Measurements on Al4SiC4 (P63mc) find a smallest direct gap of 3.2 eV (hexagonal wurtzite-type Al4SiC4, phase modulated spectroscopic ellipsometry). Al4SiC4 (P63mc) was studied in HSE06, where its calculated least direct gap equals 2.23 eV.
Zr₂SiN₄ (P-6m2, No. 187) was studied in r2SCAN, where its calculated least direct gap equals 1.54 eV.
Within HSE06, AgH₂F₃ (C2/c, No. 15) is found to have a calculated least direct gap of 4.35 eV.
Within HSE06, BiCuSe2 (P3m1) is found to have a calculated least direct gap of 0.80 eV.
Within r2SCAN, Mg₃RuO₅ (magnesium ruthenium oxide) (C2/m, No. 12) is found to have a calculated least direct gap of 0.57 eV.
NaTlRhMo₂O₃(PO₄)₃ (P2₁/m, No. 11) was studied in r2SCANh, where its calculated least direct gap equals 0.95 eV, its density equals 4.74 g/cm³ and its energy above competing phases equals 47 meV/atom.
InRhVO₆ (indium rhodium vanadium oxide) (P-1, No. 2) was studied in r2SCAN, where its calculated least direct gap equals 0.33 eV.
Within HSE06, Cs₂SrTe₂ (cesium strontium telluride) (Ibam, No. 72) is found to have a calculated least direct gap of 3.10 eV.